Simulation summary

Task: estimate the r2SCAN result for ZrSnO4 (100) (Cmmm, No. 65).
Answer: γ_surf 1.1 J/m^2

Task: estimate the r2SCAN result for Nb2CAs MAX phase (0001).
Answer: γ_surf 1.8 J/m^2

Q: What does PBEsol give for LaSnO (P4/nmm)?
A: The shear modulus G is 30 GPa and the Young modulus is 78 GPa.

Q: What does r2SCAN give for RbMn4S8 (R-3m, No. 166)?
A: The average volume per atom is 25 Å³ per atom.

Task: estimate the r2SCAN result for Li2ZrN2 (P-3m1, No. 164).
Answer: calculated density 4.38 g cm⁻³ and E_coh 5.00 eV/atom

Q: What does r²SCAN+rVV10 give for HoCu4Al8 (I4/mmm)?
A: The calculated density is 5.48 g cm⁻³, the E_hull (compound itself excluded from the hull) is -9 meV per atom and the electronic density of states at the Fermi level N(EF) is 0.25 per eV per atom.

Q: What does r²SCAN+rVV10 give for LiEu2Zn (P4/mmm, No. 123)?
A: The shear modulus G is 17 GPa and the Young modulus is 41 GPa.

Task: estimate the r2SCAN result for Sc7GeS5 (Cmcm).
Answer: calculated density 3.77 g cm⁻³, E_hull (compound itself excluded from the hull) 15 meV per atom, E_coh 5.41 eV/atom and electronic density of states at the Fermi level N(EF) 0.60 per eV per atom

Q: What does r2SCAN give for Ti2AlSi3 (111) (Amm2, No. 38)?
A: The γ_surf is 1.8 J/m^2.

Q: What does r²SCAN (on a learned potential's structures, which DFT didn't relax again where its forces were small, with any size correction from that potential's own relaxations) give for LiTaO2 (P63/mmc)?
A: The diffusion barrier of interstitial copper along the most favourable path is 0.1 eV.

Task: estimate the r2SCAN result for HfZr2N2 (C2/m, No. 12).
Answer: shear modulus G 99 GPa and Young modulus 256 GPa

Q: What does r2SCAN give for Sm2Ni2Hg (Cmmm, No. 65)?
A: The average volume per atom is 21 Å³ per atom.

Q: What does r2SCAN give for Hg (P6/mmm)?
A: The bulk modulus is 20 GPa.
In experiments on Hg (solid, R-3m), the bulk modulus is 38.2 GPa (isothermal).

Q: What does r2SCAN give for HeMg6Nb2Rh8 (Fmmm, No. 69) (non-spin-polarized)?
A: The calculated density is 7.68 g cm⁻³, the E_coh is 4.23 eV/atom and the electronic density of states at the Fermi level N(EF) is 0.289 per eV per atom.

Task: estimate the r2SCAN result for chalcopyrite CuInTe2.
Answer: computed E_gap 0.4 eV
When CuInTe2 (I-42d) is measured, the band gap is 1.0 eV.

Task: estimate the r2SCAN result for CoGaSn (F-43m, No. 216).
Answer: formation energy per atom 0.0 eV/atom